Computed values

We ran DFT (r2SCAN) on Cd3S2Cl2 (space group I2_13) and found that its theoretical least direct gap is 2.72 eV and its theoretical band gap with spin-orbit coupling is 2.68 eV. Experiment gives TaSbO4 (phase not stated) a band gap of 3.7 eV (powder). Experiment gives TaSbO4 (Pna21) a band gap of 3.7 eV (powder, diffuse reflectance). When TaSbO4 (space group Cc) is calculated with hybrid DFT (HSE06), the theoretical least direct gap is 3.91 eV and the theoretical band gap with spin-orbit coupling is 3.78 eV. When ScAl4P5 (scandium aluminum phosphide) (space group Cmc2_1) is calculated with hybrid DFT (HSE06), the theoretical least direct gap is 2.45 eV. We ran hybrid DFT (HSE06) on ZnBe3Te4 (space group P-4m2) and found that its theoretical least direct gap is 2.65 eV and its theoretical band gap with spin-orbit coupling is 2.35 eV. We ran hybrid DFT (HSE06) on Rb3TaTe4 (rubidium tantalum telluride) (space group Pnma) and found that its theoretical least direct gap is 2.20 eV. When RbZr2N3 (rubidium zirconium nitride) (space group I4/mmm) is calculated with DFT (r2SCAN), the theoretical least direct gap is 1.44 eV. We ran hybrid DFT (HSE06) on GaAl3Sb4 (gallium aluminum antimonide) (space group Pmn2_1) and found that its theoretical least direct gap is 1.39 eV and its theoretical band gap with spin-orbit coupling is 1.10 eV. When Tl2TiO3 (space group Cmc21) is calculated with HSEsol, the theoretical least direct gap is 3.14 eV, the theoretical band gap with spin-orbit coupling is 2.52 eV, the density is 8.30 g/cm³ and the energy above competing phases is 88 meV/atom. When CsAlS2 (cesium aluminum sulfide) (space group C2/c) is calculated with hybrid DFT (HSE06), the theoretical least direct gap is 4.54 eV and the theoretical band gap with spin-orbit coupling is 4.53 eV. When cuspidine-type Gd4Al2O9 is calculated with hybrid DFT (HSE06), the theoretical least direct gap is 5.76 eV. We ran hybrid DFT (HSE06) on KBaSrYTi4O12 (space group Pmm2) and found that its theoretical least direct gap is 3.90 eV, its theoretical band gap with spin-orbit coupling is 3.88 eV, its density is 4.75 g/cm³ and its energy above competing phases is 34 meV/atom. We ran hybrid DFT (HSE06) on BaTi3O7 (barium titanium oxide) (space group P2_1/m) and found that its theoretical least direct gap is 4.41 eV and its theoretical band gap with spin-orbit coupling is 4.01 eV. As measured, HgIn2Se4 (I-4) has a band gap of 1.58 eV (experimental column of Table 2). We ran hybrid DFT (HSE06) on HgIn2Se4 (mercury indium selenide) (space group Fd-3m) and found that its theoretical least direct gap is 0.64 eV and its theoretical band gap with spin-orbit coupling is 0.34 eV. We ran hybrid DFT (HSE06) on GaAlSb2 (gallium aluminum antimonide) (space group I-42d) and found that its theoretical least direct gap is 1.48 eV and its theoretical band gap with spin-orbit coupling is 1.16 eV. We ran hybrid DFT (HSE06) on AuCrO2 (space group R-3m) and found that its theoretical least direct gap is 2.78 eV and its theoretical band gap with spin-orbit coupling is 2.13 eV. As measured, Bi2S3 (Pnma) has a band gap of 1.28 eV. As measured, Bi2S3 (Pnma) has a smallest direct gap of 1.7 eV (electrodeposited film). When bismuthinite (Bi2S3) (space group Pnma) is calculated with hybrid DFT (HSE06), the theoretical least direct gap is 1.83 eV and the theoretical band gap with spin-orbit coupling is 1.29 eV. When GaSb2 (gallium antimonide) (space group R3m) is calculated with hybrid DFT (HSE06), the theoretical least direct gap is 0.52 eV. We ran r2SCAN+rVV10 on Mg4NiTe4 (magnesium nickel telluride) (space group P-43m) and found that its theoretical least direct gap is 1.51 eV. When SrMg2Ga2N4 (strontium magnesium gallium nitride) (space group P4/m) is calculated with hybrid DFT (HSE06), the theoretical least direct gap is 2.87 eV and the theoretical band gap with spin-orbit coupling is 2.86 eV. When Mg2ZnO3 (space group I4/mmm) is calculated with hybrid DFT (HSE06), the theoretical least direct gap is 5.20 eV. We ran hybrid DFT (HSE06) on Ca7Sc2O10 (calcium scandium oxide) (space group Cmcm) and found that its theoretical least direct gap is 5.15 eV. We ran hybrid DFT (HSE06) on Ca2BiAlO6 (calcium bismuth aluminum oxide) (space group P2_1/c) and found that its theoretical least direct gap is 3.43 eV and its theoretical band gap with spin-orbit coupling is 3.33 eV. We ran r2SCAN+U on Ti2WO7 (titanium tungsten oxide) (space group C2/m) and found that its theoretical least direct gap is 1.66 eV. When Cu2CdSiS4 (orthorhombic, Pmn21) is measured, the band gap is 2.45 eV. We ran hybrid DFT (HSE06) on Cu2CdSiS4 (space group P2_1/m) and found that its theoretical least direct gap is 2.20 eV.